{"formula": "rhombohedral TiNbCN", "sg": "#160", "case": "7.5 GPa", "xc": "DFT (r2SCAN)", "density of states within about 0.2 eV of the Fermi level [states/eV per atom]": 0.329, "mean Fermi velocity [10⁵ m/s]": 6.603}
{"formula": "hexagonal PdTiGe", "sg": "#189", "case": "+0.5% [112̄0] uniaxial strain", "xc": "DFT (r2SCAN)", "density of states within about 0.2 eV of the Fermi level [states/eV per atom]": 0.466, "energy relative to the unstrained cell [meV/atom]": 0.118, "uniaxial stress, positive in tension [GPa]": 0.748}
{"formula": "hexagonal NbCaB₄", "sg": "#191", "xc": "WC", "density of states within about 0.2 eV of the Fermi level [states/eV per atom]": 0.321}
{"formula": "tetragonal Zn₂Sr", "sg": "#129", "xc": "r²SCAN+D3(BJ)", "density of states within about 0.2 eV of the Fermi level [states/eV per atom]": 0.649}
{"formula": "Ag", "case": "under biaxial strain of +1.5% in the (111) plane", "xc": "SCAN+rVV10", "density of states within about 0.2 eV of the Fermi level [states/eV per atom]": 0.262, "mean Fermi velocity [10⁵ m/s]": 14.58, "Drude plasma energy (mean over directions) [eV]": 9.226, "Drude plasma energy (in the basal plane) [eV]": 9.191, "Drude plasma energy (along c) [eV]": 9.296, "resistivity times mean free path, ρλ (mean over directions) [10⁻¹⁶ Ω m²]": 8.599, "observed": "unstrained Ag (Fm-3m): plasma energy 9.1 eV (300 K, infrared Drude fit), plasma energy 8.81 eV, plasma energy 9.01 eV (from infrared optical properties)"}
{"formula": "VTa3CN3", "sg": "P3m1", "xc": "DFT (r2SCAN)", "density of states within about 0.2 eV of the Fermi level [states/eV per atom]": 0.408}
{"formula": "tetragonal Pt₂Nb₂Sr", "sg": "#139", "xc": "r²SCAN+SOC", "density of states within about 0.2 eV of the Fermi level [states/eV per atom]": 1.103}
{"formula": "MoS2", "sg": "P42/mnm", "xc": "hybrid DFT (HSE06)", "density of states within about 0.2 eV of the Fermi level [states/eV per atom]": 0.427}
{"formula": "Sr2ZrAlO6", "sg": "Fm-3m", "case": "on the lattice of Sr2TiAlO6", "xc": "DFT (LDA)", "density of states within about 0.2 eV of the Fermi level [states/eV per atom]": 0.422}
{"formula": "rhombohedral Mo₂TaTiO₆", "sg": "#146", "xc": "WC", "density of states within about 0.2 eV of the Fermi level [states/eV per atom]": 0.724}
{"formula": "PtPd5", "sg": "P-6m2", "case": "on the lattice of PtAg5", "xc": "DFT-PBEsol", "density of states within about 0.2 eV of the Fermi level [states/eV per atom]": 2.602, "Drude plasma energy (mean over directions) [eV]": 5.379, "Drude plasma energy (in the basal plane) [eV]": 5.621, "Drude plasma energy (along c) [eV]": 4.859, "resistivity times mean free path, ρλ (mean over directions) [10⁻¹⁶ Ω m²]": 4.925, "resistivity times mean free path, ρλ (in the basal plane) [10⁻¹⁶ Ω m²]": 4.232}
{"formula": "hexagonal Zr₂N₂Te", "sg": "#194", "case": "under biaxial strain of -2% in the (0001) plane", "xc": "MS-PBEl", "density of states within about 0.2 eV of the Fermi level [states/eV per atom]": 0.112, "energy relative to the unstrained cell [meV/atom]": 12.72, "mean in-plane stress, positive in tension [GPa]": -6.161}
{"formula": "tetragonal Ag₂Sc₃Mg", "sg": "#123", "case": "lattice fixed to that of MgSc₃Pd₂", "xc": "DFT-PBEsol", "density of states within about 0.2 eV of the Fermi level [states/eV per atom]": 0.986}
{"formula": "orthorhombic Zr₃WC₄", "sg": "#38", "xc": "r²SCAN+SOC", "density of states within about 0.2 eV of the Fermi level [states/eV per atom]": 0.429}
{"formula": "γ-AlTi", "xc": "PBEsol+SOC", "density of states within about 0.2 eV of the Fermi level [states/eV per atom]": 1.281}
{"formula": "cubic CuPd₂Zn", "sg": "#225", "case": "lattice fixed to that of MgPd₂Cu", "xc": "HISS+SOC", "density of states within about 0.2 eV of the Fermi level [states/eV per atom]": 0.120}